Calculated properties

formula, space group, system, theory, remark, result, measured
As1 K4 P1 Zn1, #160, -, HSE06@PBE, -, calculated maximum gap around the Fermi energy 1.464 eV; calculated energy gap between occupied and unoccupied states 1.464 eV, -
calcite-type CrBO3, -, "point defect Fe_Cr, substitution level 1/8", DFT (PBEsol), -, calculated maximum gap around the Fermi energy 0.530 eV; calculated energy gap between occupied and unoccupied states 0.340 eV, -
B1 RbBr, -, "neutral point defect Rb_i, 32-atom supercell", HSE06 hybrid DFT, -, calculated maximum gap around the Fermi energy 5.277 eV; calculated energy gap between occupied and unoccupied states 0.000 eV; maximum atom-resolved spin moment 0.006 Bohr magnetons, "undoped RbBr (rocksalt, Fm-3m): band gap = 7.4 eV"
C4 Pb1 Si3, #156, -, GFN1-xTB (tight binding), -, calculated maximum gap around the Fermi energy 1.527 eV; calculated energy gap between occupied and unoccupied states 1.527 eV, -
Al4 Ga1 P2 Sb3, #8, "point defect Ge_P (site 1 of 2), substitution level 1/6", MS2, -, calculated maximum gap around the Fermi energy 0.819 eV; calculated energy gap between occupied and unoccupied states 0.000 eV, -
Cd1 Hg1 S1 Se1, #156, -, HSE06 hybrid DFT, -, calculated maximum gap around the Fermi energy 0.775 eV; calculated energy gap between occupied and unoccupied states 0.775 eV, -
B3 AlAs, -, -, revPBE, -, calculated maximum gap around the Fermi energy 1.504 eV; calculated energy gap between occupied and unoccupied states 1.504 eV, band gap = 2.16 eV (approximate)
S4 Sn1 Ti1, #164, biaxially strained by -1.2% in the (0001) plane, HSE06 hybrid DFT, -, calculated maximum gap around the Fermi energy 0.976 eV; calculated energy gap between occupied and unoccupied states 0.976 eV, -
Li2 Nb1 O6 Ta1, #148, "point defect Mo_Ta, substitution level 1/4", vdW-DF-C09, -, calculated maximum gap around the Fermi energy 1.970 eV; calculated energy gap between occupied and unoccupied states 0.000 eV, -
Al1 In1 N4 Sc2, #8, -, PBEsol0, -, calculated maximum gap around the Fermi energy 3.107 eV; calculated energy gap between occupied and unoccupied states 3.107 eV, -
ferroelectric NaNO2, -, "neutral point defect V_O, 32-atom supercell", PBE+D3(BJ), -, calculated maximum gap around the Fermi energy 1.662 eV; calculated energy gap between occupied and unoccupied states 0.508 eV, "undoped NaNO2 (Imm2): optical gap = 3.14 eV (293.15 K, optical absorption edge)"
Li1 S2 Y1, #166, -, HSE06 hybrid DFT, -, calculated maximum gap around the Fermi energy 2.904 eV; calculated energy gap between occupied and unoccupied states 2.904 eV, -
willemite-II Si3N4, #220, "point defect B_Si, substitution level 1/12", HSE03, -, calculated maximum gap around the Fermi energy 4.557 eV; calculated energy gap between occupied and unoccupied states 0.000 eV; total magnetic moment per cell 1 Bohr magnetons; maximum atom-resolved spin moment 0.088 Bohr magnetons, undoped Si3N4 (amorphous): band gap = 5.0 eV (298 K)
Al1 B3 N4, #6, "neutral point defect V_B (site 1 of 3), 32-atom supercell", vdW-DF-C09, "doubtful: the moment doesn't fit the electron count, so bands are partly filled on this k-mesh", calculated maximum gap around the Fermi energy 2.749 eV; calculated energy gap between occupied and unoccupied states 0.000 eV, -
Al1 Ga2 N3, #119, "point defect S_N (next to 4 Ga), substitution level 1/15", DFT (PBE), "doubtful: the moment doesn't fit the electron count, so bands are partly filled on this k-mesh", calculated maximum gap around the Fermi energy 2.260 eV; calculated energy gap between occupied and unoccupied states 0.000 eV, "Al1 Ga2 N3 (alloy, P63mc): band gap = 4.09 eV (film, photoluminescence peak)"
Na2 O11 Sb4, #167, "neutral point defect V_O (site 3 of 3), 34-atom supercell", HSE06@PBE, -, calculated maximum gap around the Fermi energy 1.852 eV; calculated energy gap between occupied and unoccupied states 1.852 eV, -
Ge3 Si5, #6, "neutral point defect Xe_i, 32-atom supercell", mBJ, -, calculated maximum gap around the Fermi energy 0.376 eV; calculated energy gap between occupied and unoccupied states 0.376 eV, -
Sn3GeO8, Pmmm, -, HSE06@PBE, -, calculated maximum gap around the Fermi energy 2.611 eV; calculated energy gap between occupied and unoccupied states 2.611 eV, -
cubic SrTiO3, #221, -, MS2, -, calculated maximum gap around the Fermi energy 2.236 eV; calculated energy gap between occupied and unoccupied states 2.236 eV, band gap = 3.2 eV (cubic perovskite)
Cs1 In1 Mo1 O8 W1, #156, -, PBE0, -, calculated maximum gap around the Fermi energy 6.462 eV; calculated energy gap between occupied and unoccupied states 6.462 eV, -
Al1 H6 Li1 Na2, #225, -, HSE06@PBE, -, calculated maximum gap around the Fermi energy 3.801 eV; calculated energy gap between occupied and unoccupied states 3.801 eV, -
C5 Si4 Sn1, #156, "point defect Bi_Sn, substitution level 1/4", HSE06 hybrid DFT, doubtful, calculated maximum gap around the Fermi energy 0.814 eV, -
Ge1 Si9, #160, "point defect As_Si (site 4 of 9), substitution level 1/27", DFT-LDA, -, calculated maximum gap around the Fermi energy 0.473 eV; calculated energy gap between occupied and unoccupied states 0.000 eV, -
Lu1 O3 Sc1, #156, "point defect Ti_Sc, substitution level 1/6", DFT-LDA, -, calculated maximum gap around the Fermi energy 3.168 eV; calculated energy gap between occupied and unoccupied states 0.000 eV, -
GaAl3N4, P-43m, "neutral N vacancy, 32-atom cell", HSE06 hybrid DFT, -, calculated maximum gap around the Fermi energy 2.651 eV; calculated energy gap between occupied and unoccupied states 0.224 eV; total magnetic moment per cell 1 Bohr magnetons; maximum atom-resolved spin moment 0.200 Bohr magnetons, "GaAl3N4 (alloy, P63mc): band gap = 5.2 eV (film, doped, 295 K, photoluminescence)"
Cu1 In1 P4 Sn2, #82, "neutral point defect V_Sn (site 1 of 2), 32-atom supercell", r2SCAN meta-GGA, "doubtful: the moment doesn't fit the electron count, so bands are partly filled on this k-mesh", calculated maximum gap around the Fermi energy 0.475 eV; calculated energy gap between occupied and unoccupied states 0.000 eV, -
Ge7Si, R3m, -, optB88-vdW, -, calculated maximum gap around the Fermi energy 0.211 eV; calculated energy gap between occupied and unoccupied states 0.211 eV, -
As1 Ca2 Mg4 N3, #8, "neutral point defect Li_i, 50-atom supercell", r2SCAN meta-GGA, -, calculated maximum gap around the Fermi energy 0.521 eV; calculated energy gap between occupied and unoccupied states 0.000 eV, -
CdZn4SSe4, Cm, "Sb substituting for Zn (site 1 of 4), 1 in 12", HSE06@PBE, -, calculated maximum gap around the Fermi energy 0.969 eV; calculated energy gap between occupied and unoccupied states 0.872 eV; total magnetic moment per cell 1 Bohr magnetons; maximum atom-resolved spin moment 0.229 Bohr magnetons, -
Al1 Ga1 Sb2, #160, -, HSEsol, -, calculated maximum gap around the Fermi energy 0.967 eV; calculated energy gap between occupied and unoccupied states 0.967 eV, -
Cd3 S5 Se1 Zn3, #156, "neutral point defect V_S (site 3 of 5), 36-atom supercell", HSE06@PBE, -, calculated maximum gap around the Fermi energy 1.924 eV; calculated energy gap between occupied and unoccupied states 1.924 eV, -
rutile MgF2, #136, "point defect S_F, substitution level 1/16", PBE0@PBE, doubtful, calculated maximum gap around the Fermi energy 3.315 eV, undoped MgF2 (P42/mnm): band gap = 12.0 eV